DFT results

Q: What does r2SCAN meta-GGA give for Cu1 O3 Ta1 (R-3c)?
A: The computed Eg is 0.9 eV.
Experimentally, Cu1 O3 Ta1 (R-3c) has a band gap of 2.23 eV (powder, diffuse reflectance).

Q: What does r2SCAN meta-GGA give for Al13 Fe3 (R3c)?
A: The computed Eg is 0.0 eV.

Q: What does HSE06 hybrid DFT give for Ba1 Ge1 O6 Te1 (P312)?
A: The computed Eg is 5.1 eV.

Task: estimate the DD-r2SCANH with spin-orbit coupling result for As1 K2 Na1 (P63/mmc).
Answer: computed Eg 1.1 eV